First-principles data

* SnPtSe4 (#10): vdW-DF2 formation enthalpy -0.3 eV atom⁻¹
* Na6ZnSn2 (#12): GGA-PBE formation enthalpy -0.2 eV atom⁻¹
* LaYO3 (lanthanum yttrium oxide) (#156), under 10 GPa: revPBE computed minimum vertical band gap 4.504 eV
* CaGa (Cmcm): PET-OMat-S (machine-learned potential) formation enthalpy -0.5 eV atom⁻¹
* LiPdGa6 (#123): GGA-PBE atomic volume 19 Å^3/atom
* RbCl (rubidium chloride) (#194): MS2 (remark: without LO-TO splitting) highest optical phonon frequency at Γ 130 cm-1 [experiment: RbCl (Fm-3m): highest zone-centre phonon 118 cm⁻¹ (film, far-infrared transmission)]
* Al8P7As (#8): r²SCAN crystallographic density Dx 2.537 g cm⁻³, mean nearest-neighbour (NN) spacing 2.373 angstrom, length of lattice vector a 13.47 angstrom, unit-cell edge length b 7.774 angstrom, c 6.732 angstrom, lattice parameter β (conventional cell) 109.5 degrees
* BSc2N3 (P3m1): GGA-PBEsol atomic volume 12 Å^3/atom
* Hf2Ta3N5 (R-3m): RPBE (remark: doubtful: it includes the strain energy of another functional's geometry) formation enthalpy -1.2 eV atom⁻¹
* NiAs-type manganese selenide: PET-OMat-S (machine-learned potential) (remark: without LO-TO splitting) highest optical phonon frequency at Γ 185 cm-1
* B2 TiRu (#221): GGA-PBE Debye temperature from elastic constants 486.9 K
* AgCl, sheet: r2SCAN+D3(BJ) CBM depth below vacuum 4.8 eV
* InGa3TeSe3 (#156), under 3 GPa: LDA atomic volume 24 Å^3/atom
* gamma-Nb4N3 (#139): GGA-PBEsol atomic volume 12 Å^3/atom
* La6Mn6Si17 (#217): GGA-PBE length of lattice vector a 10.67 angstrom
* LiI (lithium iodide) (#225): GGA-PBE static dielectric constant 21 [experiment: static permittivity 16.85]
* cubic SrRuO3 (Pm-3m): GGA-PBE electronic DOS g(EF) 0.392 states/eV per atom, spin polarisation near the Fermi level -9.02 %, largest atomic spin magnetic moment 1.430 μB [experiment: SrRuO3 (Pnma): ordered moment 1.4 μB (for Ru, neutron powder diffraction)]
* NbVO5 (#8): GGA-PBEsol (remark: doubtful) distance from niobium to the furthest atom in its first coordination sphere 2.197 angstrom
* m-zirconium dioxide, uniaxial strain ε = +1.2% along [100]: SevenNet-l3i5 (machine-learned potential) strain energy 1.038 meV/atom, uniaxial stress (+ tensile, − compressive) 2.309 GPa
* TaW4C5 (P-6m2), +1.5% biaxial strain in the (0001) plane: GGA-PBEsol atomic volume 11 Å^3/atom
* SrCaTa2O6 (I-42m), +3% biaxial strain in the (110) plane, other dimensions held: GGA-PBEsol density of electronic states g(E) within roughly 0.2 eV on either side of the Fermi level 0.268 states/eV per atom, average in-plane normal stress (+ tensile, − compressive) 12.38 GPa
* Mg14CuFeO16 (#123): LDA density of electronic states g(E) within roughly 0.4 eV on either side of the Fermi level 0.207 states/eV per atom, largest atomic spin magnetic moment 3.480 μB
* Zn2SSe (#156), ε_biax = +1% in the (0001) plane: PET-OMAD-S (machine-learned potential) atomic volume 21 Å^3/atom
* GaAl2PAs2 (#156), ε_biax = +2% in the (0001) plane: PBE0@PBE computed minimum vertical band gap 2.548 eV